Calculations on CuPt-ordered InAs₀.₅Sb₀.₅ in R3m, #160 with r²SCAN yield a length of lattice vector a of 4.481 Å, a lattice parameter c of 21.98 Å, a ρ of 5.558 g/cm3, an average distance from each atom to its closest neighbor of 2.697 Å and a mean separation ⟨d⟩ between arsenic and its 4 closest neighbors of 2.694 Å.
Calculations on La₂MnCoSi₂ (lanthanum manganese cobalt silicide) in P4̄m2, #115 with SevenNet-l3i5 (machine-learned potential) yield an enthalpy of formation of -0.62 eV atom⁻¹.
Calculations on GeSnO4 in P21/m with GGA-PBEsol yield a ρ of 5.817 g/cm3, an average distance from each atom to its closest neighbor of 1.932 Å, a length of lattice vector a of 3.871 Å, a lattice parameter b of 3.862 Å, a lattice parameter c of 9.749 Å and a β (conventional cell) of 90.28 degrees.
With PBE+D3, we obtain for ordered Cd₀.₅Hg₀.₅O in P3m1, #156 an atomic volume of 17.7 Å3/atom. Measurements on Cd0.5Hg0.5O (C2/m) find a volume of 15.04 Å³/atom (diffraction).
With GGA-PBE, we obtain for a sheet of VTeSe (two layers, parallel, Se over a hollow) a calculated VBM–CBM gap of 0.00 eV.
With PET-MAD-S 1.6 (machine-learned potential), we obtain for PbSnSTe in P4/mmm an elastic stiffness constant C44 of 11.71 GPa and a maximum zone-centre vibrational frequency of the computational cell of 96.65 1/cm.
With GGA-PBEsol, we obtain for Co2NiPtGe2Si2 in P4mm (2 + 2 superlattice) a ρ of 9.404 g/cm3, an average distance from each atom to its closest neighbor of 2.365 Å, a length of lattice vector a of 3.214 Å, a lattice parameter c of 19.59 Å, a mean separation ⟨d⟩ between nickel and its 6 closest neighbors of 2.388 Å and a mean separation ⟨d⟩ between platinum and its 6 closest neighbors of 2.492 Å.
Calculations on Na₂Zn₃Te₄ (sodium zinc telluride) in P4̄3m, #215 with DFT-LDA yield an atomic volume of 28.3 Å3/atom.
Calculations on a sheet of MoSSe (two layers, parallel, Se over a hollow) with PBE+D3(BJ) yield an adhesion energy between the two layers of 0.530 J/m².
Calculations on CaCdCl₄ (calcium cadmium chloride) in C2/m, #12 with SevenNet-0+D3(BJ) (machine-learned potential) yield an incompressibility of 21 GPa.
With LAK, we obtain for NiSn intermetallic in P6₃/mmc, #194 an electronic DOS in a window of about ±0.4 eV centered on the Fermi energy of 0.475 states/eV per atom.
Calculations on TiSnO4 in Cmmm (1 + 1 superlattice) with RPBE yield an atomic volume of 11.9 Å3/atom.
With PET-MAD-S 1.6+D3(BJ) (machine-learned potential), we obtain for a sheet of CuI an enthalpy of formation of -0.28 eV atom⁻¹.
With PET-OMat-S (machine-learned potential), we obtain for wurtzite aluminium antimonide in P6₃mc, #186 an enthalpy of formation of -0.14 eV atom⁻¹. Experiment gives AlSb (F-43m) a formation enthalpy of -50.4 kJ/mol, or -0.261 eV/atom (298 K).
Calculations on PtPdSi (platinum palladium silicide) in I4̄m2, #119 with GGA-PBEsol yield an electronic DOS in a window of about ±0.4 eV centered on the Fermi energy of 0.421 states/eV per atom.
With DFT-LDA, we obtain for a 2D slab of TiSe₂ (titanium(IV) selenide) (180°-twisted bilayer, Se-on-Se stacking) an electronic DOS in a window of about ±0.2 eV centered on the Fermi energy of 0.287 states/eV per atom and an adhesion energy between the two layers of 0.147 J/m².